Crystal & Symmetry & Case & Functional & Remark & Result & experiment \\
\hline
dicalcium aluminate & #46 & - & SevenNet-0 (machine-learned potential) & - & V/N 11.6 Å³ per atom & - \\
V3PbC & Cmcm & at 8 GPa & r²SCAN & - & density of electronic states g(E) within roughly 0.2 eV on either side of the Fermi level 0.598 states/eV per atom & - \\
copper aluminium diselenide & #84 & - & PBEsol+D3 & doubtful: it includes the strain energy of another functional's geometry & heat of formation -0.41 eV/atom & - \\
half-Heusler NiPbTi & - & - & LDA (VWN) & - & reciprocal of the direction-averaged inverse hole effective mass 0.829 m_0 & - \\
C$_{6}$N$_{6}$Na$_{2}$Pt & #162 & - & GGA-PBEsol & - & incompressibility 20 GPa & - \\
Mg3MoN3 & Cmcm & +0.8% biaxial strain in the (001) plane & r²SCAN & - & V/N 11.6 Å³ per atom & - \\
Cd$_{2}$Cu$_{4}$MgMn & #123 & - & vdW-DF2 & - & heat of formation 0.07 eV/atom & - \\
double perovskite MgO$_{6}$ReSr$_{2}$ & - & - & r²SCAN & - & V/N 12.3 Å³ per atom & MgO6ReSr2 (I4/mmm): volume 12.30 Å³/atom (diffraction) \\
tetragonal pentaerythritol (C$_{5}$H$_{12}$O$_{4}$) & - & at a pressure of 4 GPa & HSE06+D3 & - & calculated band gap E$_{g}$ 6.98 eV & - \\
AlCo$_{2}$Ga$_{2}$ & #164 & - & GGA-PBEsol & - & incompressibility 154 GPa & - \\
CNi$_{2}$P$_{2}$Sr$_{2}$ & #12 & - & r²SCAN & - & heat of formation -0.60 eV/atom & - \\
BiNbO4 & Cmc21 & +2% uniaxial strain along [010] & r²SCAN & - & lattice constant a 3.905 Å; lattice constant b 15.39 Å; cell length c 5.631 Å; density 7.179 g/cm³; mean NN distance 2.018 Å; min. Nb–1NN distance 1.850 Å & unstrained BiNbO4 (phase not stated): density 7.297 g/cm³ (from XRD lattice parameters) \\
2H-CuO$_{2}$Y & #194 & (0001) plane strained biaxially by -1.5% & DFT-LDA & doubtful & reciprocal of the direction-averaged inverse hole effective mass 1.573 m_0 & - \\
Mo$_{3}$W$_{5}$ & #229 & - & r2SCAN+D3(BJ)-ATM & - & V/N 15.7 Å³ per atom & - \\
Ga$_{4}$S$_{4}$SeTe & #12 & at a pressure of 6 GPa & MS1 & - & density of electronic states g(E) within roughly 0.2 eV on either side of the Fermi level 0.374 states/eV per atom & - \\
CaRb$_{2}$S$_{4}$Zn$_{2}$ & #12 & - & TASK & - & conduction-band effective mass 0.54 m_0 & - \\
CoNiPb$_{2}$Zr$_{2}$ & #115 & - & r2SCAN+rVV10 & - & calculated band gap E$_{g}$ 0.00 eV & - \\
Cu4Ga & I-42m & - & r²SCAN & - & heat of formation 0.21 eV/atom & - \\
KBiSn2O6 & R3 & - & HSE06+BSE & - & median ħω of optical transitions 6.712 eV & - \\
Cd5Zn2Se7 & R3m & +1% biaxial strain in the (0001) plane & HSE & - & strain perpendicular to the (0001) plane -0.771 % & - \\
HgSe$_{3}$TeZn$_{3}$ & #44 & - & r²SCAN & - & V/N 25.8 Å³ per atom & - \\
Fe$_{5}$Ni$_{4}$Pt$_{4}$ & #87 & at a pressure of 4 GPa & BEEF-vdW & - & net spin moment 1.37 Bohr magnetons per atom & - \\
Co2Ni2Cu3 & Imm2 & -1.5% uniaxial strain along [001], other dimensions held & HSE & doubtful: the run may have ended in a false, metastable or unconverged electronic or spin state & net spin moment 0.75 Bohr magnetons per atom & - \\
VCo3 & P63/mmc & -1.5% biaxial strain in the (0001) plane & HSE & doubtful: the average over energy may be far from the value at the Fermi level itself, and can even change the other way & density of electronic states g(E) within roughly 0.4 eV on either side of the Fermi level 0.336 states/eV per atom & - \\
MgPbS$_{3}$Sn & #156 & - & DFT-LDA & - & V/N 21.7 Å³ per atom & - \\
AlLiScSn & #47 & - & HSE12s & without LO-TO splitting & ω$_{max}$(Γ) 369 cm⁻¹ & - \\
Ni$_{7}$Ti & #187 & - & mBEEF & - & spin polarization ratio near the Fermi energy -63.49 %; max. atomic spin moment m$_{s}$ 0.741 μ_B & - \\
Bi$_{2}$FeO$_{6}$ & #58 & - & HSE & - & max. atomic spin moment m$_{s}$ 2.917 μ_B & - \\
GaMgZn & #194 & - & HSE & - & incompressibility 57 GPa & - \\
Mg$_{4}$S$_{7}$Sn$_{3}$ & #44 & - & HSE & - & longest Mg–neighbour distance in the first coordination sphere 2.777 Å & - \\
Al$_{2}$Ba$_{2}$O$_{9}$SnSr & #164 & (0001) plane strained biaxially by +1.5% & r²SCAN & - & strain perpendicular to the (0001) plane -0.960 % & - \\
Ge$_{2}$Ir$_{3}$Nb$_{3}$Si & #189 & - & optB88-vdW & doubtful: the average over energy may be far from the value at the Fermi level itself, and can even change the other way & density of electronic states g(E) within roughly 0.2 eV on either side of the Fermi level 0.944 states/eV per atom & - \\